Lattice constant a: theory against experiment

BN (P63/mmc). In the lab it is 2.504 Å (h-BN, 298 K, X-ray structural analysis), 2.5 Å (hexagonal), 2.51 Å (hexagonal, 293 K) and 2.507 Å (hexagonal, h-BN, 297 K). Calculations give 2.516 Å with rVV10.

Mn3Ge (Pm-3m). In the lab it is 3.802 Å (powder, X-ray Rietveld refinement). Calculations give 3.603 Å with PBEsol and 3.647 Å with PBE.

Hf2Au (I4/mmm). Measurements give 3.231 Å (X-ray powder diffraction). Calculations give 3.236 Å with HSE06, 3.227 Å with r2SCAN, 3.266 Å with revPBE, 3.207 Å with PBEsol, 3.21 Å with revTPSS, 3.182 Å with LDA, 3.246 Å with PBE and 3.239 Å with PBE0.

beta-In2Se3 (R-3m). In the lab it is 4.025 Å (α (rhombohedral, R)), 4.05 Å (β, rhombohedral layered) and 4.033 Å (tetradymite type, high-temperature phase). Calculations give 3.977 Å with PBE+D3(BJ) and 3.96 Å with r²SCAN+D3(BJ).